Ni3GaSb [P-6m2] / DFT-r2SCAN / heat of formation -0.3 eV per atom
tetragonal VSbO5 [P41212, No. 92] / DFT-r2SCAN / D_calc 3.86 g cm⁻³ / ΔE vs. competing phases -40 meV atom⁻¹ / E_coh per atom 5.05 eV per atom
Ti12Si17As7 [Amm2] / DFT-r2SCAN / shear modulus μ 107 GPa / elastic modulus 254 GPa
Cu3Ga7Al4(NH3)4Se18 [C2] / DFT-HSE06 / free-standing single-layer band gap calculated with the HSE06 hybrid functional 1.28 eV
orthorhombic YIr3Sn2 [Pmmn, No. 59] / DFT-r2SCAN / D_calc 12.45 g cm⁻³ / E_coh per atom 5.82 eV per atom / DOS(EF) 0.278 per eV per atom
orthorhombic CsCuS [Cmcm, No. 63] / DFT-HSE06 / calculated smallest direct gap 2.68 eV / calculated energy gap including spin-orbit interaction 2.67 eV
monoclinic Mo6GaSi11 [P21/m, No. 11], (001) slab, slab: large / DFT-r2SCAN / r²SCAN adsorption energy of H2O -1.00 eV / r²SCAN adsorption energy of NH3 -1.38 eV / r2SCAN adsorption energy difference (H2O minus NH3) 0.38 eV
hexagonal dimolybdenum nitride [P63/mmc, No. 194], (10-10) slab / DFT-r2SCAN / workfunction 4.3 eV; vs lab value: Mo2N (phase not stated): work function 5.33 eV
hexagonal CsSmS2 [P63/mmc, No. 194], phosphorus-for-sulfur substitution (PS) / r²SCAN+rVV10, against HSE06's band edges (remark: 4f levels left out) / min(ET − EV, EC − ET) for the deepest defect level 1.40 eV / donor energy level below the bottom of the conduction band 2.13 eV / EA − EV of the dopant 1.40 eV
monoclinic La47MgNi15C [Cm, No. 8] / DFT-r2SCAN (remark: the magnetic order is undecided) / net magnetic moment μ 0.0 μB/atom
rhombohedral thallium bismuth sulfide [R-3m, No. 166] / r²SCAN+rVV10 / bulk modulus B 49 GPa; vs lab value: bulk modulus 37.6 GPa
orthorhombic NbCuAg [Cmme, No. 67] / DFT-r2SCAN / average volume per atom 16 Å³/atom
tetragonal SrPb4Bi5Cu5O10Se5 [P4/n, No. 85] / r²SCAN+rVV10 / depth of the highest occupied state below the vacuum level in an isolated layer 2.13 eV / vacuum-level shift from one side of a freestanding layer to the other 0.00 eV / calculated bandgap difference ΔEg (isolated layer minus bulk crystal) 0.20 eV / net magnetic moment per unit area of a freestanding monolayer 0 μB per nm² / energy cost of exfoliation per unit area (ΔE_exf) 30.3 meV/Å^2
tetragonal La2NiO4 [P42/ncm, No. 138] / DFT-HSE06 / calculated band gap 3.6 eV; vs lab value: La2NiO4 (K2NiF4 type): band gap 4.0 eV (stoichiometric, insulating)
trigonal Gd2YO3BrF2 [P-3m1, No. 164] / r²SCAN+rVV10 / shear modulus μ 32 GPa / elastic modulus 82 GPa
Ga2AlIrO6 [P21/m] / DFT-HSE06 / net magnetic moment μ 0.0 μB/atom